First-principles data

formula & symmetry & case & functional & result & measured \\
\hline
MnAgF3 & Cmcm, orthorhombic & gap: HSE06, wavelength: 589, thickness: 500 & an independent-particle absorption spectrum (r2SCAN+U, shifted to HSE06's gap) & theoretical blueshift of the optical absorption onset from the electronic band gap 0.69 eV; polarization anisotropy of the absorption onset 0.60 eV; linear absorption coefficient at a wavelength of 589 nm 0.00 per μm; maximum theoretical power conversion efficiency (PCE) of a solar absorber layer 500 nm thick 2.1 %; real part of the complex refractive index at 589 nm 1.69; optical birefringence at 589 nm 0.042 & - \\
delafossite NbCuN2 & - & - & r2SCAN+rVV10 & atomic volume 12 Å3/atom & - \\
Be2YC2 & P-3m1, trigonal & - & DFT-r2SCAN & formation enthalpy -0.2 eV/atom & - \\
TaBa2TlO6 & I4/m, tetragonal & - & r2SCANh & formation enthalpy -2.7 eV/atom & - \\
cubic Laves phase Os2Np & - & - & DFT-r2SCAN & atomic volume 18 Å3/atom & volume 17.78 Å³/atom (diffraction) \\
CoCuCsS2 & I-4m2, tetragonal & - & r2SCAN+rVV10 & atomic volume 21 Å3/atom & - \\
Ni4Ti3Ca3Si4 & P-3m1, trigonal & - & DFT-PBE & atomic volume 20 Å3/atom & - \\
TiU3Sb5 & P6_3/mcm, hexagonal & - & DFT-PBE & formation enthalpy -0.4 eV/atom & - \\
MoLaN3 & Pna2_1, orthorhombic & - & DFT-HSE06 & theoretical smallest direct gap 1.73 eV & - \\
RbCuF3 & I4/mcm & - & r2SCANh & r2SCANh band gap 3.40 eV; r²SCANh direct–fundamental gap difference 0.10 eV & - \\
TaMg2LuO6 & R3, rhombohedral & - & DFT-r2SCAN & density ρ 7.28 g/cc; cohesive energy 6.53 eV/atom & - \\
TlZnCl3 & Cmcm & - & DFT-HSE06 & theoretical E_gap 4.2 eV & - \\
NaH2PO4 & Fdd2, orthorhombic & - & DFT-r2SCAN & bulk modulus K 34 GPa & - \\
Mn2Ag3LiO6 & C2/m, monoclinic & - & DFT-PBE & total magnetic moment per atom 0.0 Bohr magnetons per atom & - \\
LiOH·2H2O & Pm, monoclinic & - & DFT-PBE & formation enthalpy -1.2 eV/atom & - \\
CuScO3 & R-3 & - & DFT-r2SCAN & formation enthalpy -2.1 eV/atom & - \\
LiAcZrO4 & P4/nmm & - & DFT-r2SCAN & atomic volume 14 Å3/atom & - \\
Au7Rb2Cs & Amm2, orthorhombic & - & DFT-r2SCAN & density ρ 9.99 g/cc; energy relative to competing phases -1 meV/atom; cohesive energy 2.93 eV/atom; DOS(E_F) 0.224 per eV per atom & - \\
Be2Pt & Fddd, orthorhombic & - & DFT-r2SCAN & theoretical E_gap 0.0 eV & - \\
AlInAs2 & R3m, rhombohedral & - & DFT-r2SCAN & density ρ 4.74 g/cc; energy relative to competing phases 27 meV/atom; cohesive energy 3.41 eV/atom & - \\
Ir15Zr2U3 & P4/mmm, tetragonal & - & PBEsol, quasi-harmonic to first order & α_L (directional mean, 300 K, PBEsol) 6.5 ppm/K; linear thermal expansivity α averaged from 300 K to 1000 K using the PBEsol functional 6.8 ppm/K; GGA-PBEsol mean Grüneisen coefficient at 300 K 2.26 & - \\
Ir2Lu & Fd-3m, cubic & - & DFT-r2SCAN & atomic volume 17 Å3/atom & volume 17.25 Å³/atom (diffraction) \\
GaMg2CuS4 & Pmn2_1, orthorhombic & - & r2SCAN+rVV10 & total magnetic moment per atom 0.0 Bohr magnetons per atom & - \\
Na2Hg3O4 & C2/m & - & DFT-r2SCAN & density ρ 7.81 g/cc; energy relative to competing phases 44 meV/atom; cohesive energy 2.46 eV/atom & - \\